AuAsO2 in R-3m | r²SCAN | calculated lowest direct bandgap 1.951 eV
ferruccite (NaBF4) in Cmcm, -0.5% isotropic strain within the (100) plane | GGA-PBEsol | mean atomic volume 12 Å³/atom [experiment: unstrained NaBF4 (Cmcm): volume = 12.11 Å³/atom (diffraction)]
SrZrSi2 in Amm2, +1% isotropic strain within the (001) plane | GGA-PBEsol | mean atomic volume 22 Å³/atom
Ba2FeNbO6 in P4/mmm | PET-OMat-S (machine-learned potential) (remark: not the ground state; without LO-TO splitting) | top zone-centre optical mode 659 cm^-1